Computed values

Sm2Sn2O7 (samarium stannate) (Fd-3m, No. 227); r2SCAN; incompressibility: 184 GPa; vs experimental value: bulk modulus = 193.8 GPa (powder, ultrasonic resonance)
Sr3IrO6 (P2_1/c, No. 14); r2SCAN, with HSE06's ε∞; ω_max(Γ) with LO–TO splitting: 730 cm-1; static birefringence: 0.388
Y2GeP (C2/m, No. 12), temperature: 300; Boltzmann equation in the hybrid HSE06; HSE06 mean relative line width of the phonon modes at 300 K from the Peierls-Boltzmann equation: 0.76 %; proportion of lattice thermal conductivity due to interband phonon tunnelling at 300 K (Boltzmann transport, HSE06): 1.60 %
BiGa2Se4 (P4/nnc, No. 126); HSE06; theoretical direct gap E_g^dir: 2.86 eV; theoretical band gap including spin-orbit coupling: 2.00 eV
GaSiO3 (I41/a); r2SCAN; ΔH_f: -2.39 eV/atom
alpha-Sr2VO4 (I4/mmm, No. 139); r2SCAN+U; maximum local magnetic moment: 0.77 Bohr magnetons; saturation magnetisation μ_0M_s: 0.00 T
Ti2Mn3Ge (P6_3/mmc, No. 194); r2SCAN; incompressibility: 95 GPa
Li4YAs2 (R-3m, No. 166); r2SCAN; V/N: 16.9 A^3/atom
orthorhombic holmium ferrite; r2SCAN; V/N: 11.1 A^3/atom; vs experimental value: volume = 11.22 Å³/atom (diffraction)
HoAl3 (Pm-3m, No. 221); Meep, on r2SCAN; image contrast of the mask's dense lines: 91.7 %; two-pitch best-focus delta of the mask: 14.3 nm
Mg2CdS3 (Cmc2_1, No. 36); r2SCAN; static ε_r: 7.1
HfOS (hafnium oxysulfide) (P2_13, No. 198); r2SCAN; κ_lat along the a axis at 300 K from the phonon Boltzmann equation in r2SCAN: 9.01 W/(m·K); κ_L along b at 300 K (r2SCAN, phonon BTE): 9.01 W/(m·K); c-axis κ_lat at 300 K from first-principles Boltzmann transport (r²SCAN): 9.01 W/(m·K); κ-weighted median phonon MFP (r2SCAN, BTE, 300 K): 56.2 nm; r2SCAN-BTE orientationally averaged lattice thermal conductivity at 300 K in the isotopically pure limit: 9.09 W/(m·K); 4ph scattering rate Γ_4ph normalised by the total rate for heat-carrying modes at 300 K (BTE with r2SCAN force constants): 2.4 %
Th2C (R-3m, No. 166), (0001) surface plane; r2SCAN; surface energy γ: 0.75 J/m²
HoRu2Si2 (I4/mmm, No. 139); r2SCAN; ΔH_f: -0.98 eV/atom
Pr3Ni4Ge4 (Immm, No. 71); r2SCAN; r2SCAN square-wire resistivity ρ (w = 8 nm, T = 300 K, any SOC correction included): 60.8 μΩ cm; electron transport relaxation time τ_tr at 300 K (Drude model, r2SCAN, incl. any SOC correction): 7.3 fs; phonon contribution to the resistivity at 77 K from Ziman's formula with the r2SCAN functional and any spin-orbit coupling (SOC) correction: 10.36 μΩ cm; r2SCAN plasma energy including any spin-orbit correction: 3.51 eV; d ln ρ_e-ph/dT at T = 300 K (r2SCAN, SOC-corrected where applicable): 0.351 % per K; electrical resistivity anisotropy ratio (max/min): 1.47
MgTi3Ni4 (R-3m); OFR2; ΔH_f: -0.35 eV/atom